Calculated properties

HSE06 hybrid DFT run on Y₄SeTe₅ (C2/m, No. 12), -2.4% (010) biaxial strain finished: volume per atom = 32.8 Å³ per atom
DFT (PBEsol) run on HfCrAu6 (P4/mmm) (remark: not the ground state) finished: volume per atom = 17.3 Å³ per atom
MACE-MPA-0 (machine-learned potential) run on SnMgLi₂S₄ (I4̄, No. 82) finished: volume per atom = 22.7 Å³ per atom
MACE-MPA-0+D3(BJ) (machine-learned potential) run on In₂Li₂SiS₆ (Cc, No. 9) finished: volume per atom = 21.3 Å³ per atom; vs lab value: volume = 21.87 Å³/atom (296 K, diffraction)
DFT (PBEsol) run on PdCu4In3 (P3m1) finished: volume per atom = 16.4 Å³ per atom
rVV10 run on NbTa₂TiS₈ (P2/m, No. 10) finished: volume per atom = 19.9 Å³ per atom
PET-OMat-S (machine-learned potential) run on Ir₂Pd₃RuSi₃ (Amm2, No. 38) finished: volume per atom = 14.4 Å³ per atom
r2SCAN meta-GGA run on Sn₃Sb (I4̄2d, No. 122) finished: volume per atom = 28.0 Å³ per atom
r2SCAN meta-GGA run on Hf₂GaRbO₆ (P4/mmm, No. 123), under 5 GPa finished: volume per atom = 14.0 Å³ per atom
DFT-LDA run on GaB₃N₂As₂ (P6̄m2, No. 187) finished: volume per atom = 16.2 Å³ per atom
PET-OMat-S (machine-learned potential) run on Ga₃CuPd₄Ce₂ (P4̄m2, No. 115) finished: volume per atom = 18.9 Å³ per atom
PET-OMat-S (machine-learned potential) run on TiInAgCu₂Se₄ (P4̄2m, No. 111) finished: volume per atom = 26.0 Å³ per atom
SevenNet-l3i5 (machine-learned potential) run on Mg2CdSnSe4 (Pmm2) finished: volume per atom = 23.4 Å³ per atom
r2SCAN meta-GGA run on AlFeCr₇Ta₃ (P3m1, No. 156) finished: volume per atom = 13.2 Å³ per atom
MACE-MPA-0+D3(BJ) (machine-learned potential) run on Bi₂OS₂ (P4/nmm, No. 129) finished: volume per atom = 21.5 Å³ per atom
rVV10 run on VW₃S₆Se₂ (P3m1, No. 156) finished: volume per atom = 19.1 Å³ per atom
DFT (PBEsol) run on triiron tetraselenide (C2/m, No. 12) finished: volume per atom = 15.2 Å³ per atom; vs lab value: volume = 17.70 Å³/atom (diffraction)
r2SCAN meta-GGA run on NiRh₂ (C2/m, No. 12) finished: volume per atom = 12.9 Å³ per atom
DFT (PBEsol) run on RhKSe₂ (R3̄m, No. 166) finished: volume per atom = 22.3 Å³ per atom
SevenNet-0 (machine-learned potential) run on calcite-type iron(III) borate, ε_[0001] = -2%, uniaxial finished: volume per atom = 9.2 Å³ per atom; vs lab value: unstrained FeBO3 (R-3c): volume = 8.95 Å³/atom (diffraction)
r2SCAN meta-GGA run on cadmium monoxide (Fm3̄m, No. 225), -1% (001) biaxial strain finished: volume per atom = 13.1 Å³ per atom; vs lab value: unstrained CdO (Fm-3m): volume = 12.94 Å³/atom (diffraction)
r2SCAN meta-GGA run on brownmillerite barium indium oxide, ε_[010] = -1%, uniaxial finished: volume per atom = 17.0 Å³ per atom; vs lab value: unstrained Ba2In2O5 (Ima2): volume = 16.97 Å³/atom (diffraction)
HSE06 hybrid DFT run on layered lithium niobite, ε_[11̄00] = -1.5%, uniaxial finished: volume per atom = 9.3 Å³ per atom; vs lab value: unstrained LiNbO2 (P63/mmc): volume = 9.66 Å³/atom (diffraction)
r2SCAN meta-GGA run on L12 PtFe₃ finished: volume per atom = 13.1 Å³ per atom; vs lab value: volume = 12.97 Å³/atom (diffraction)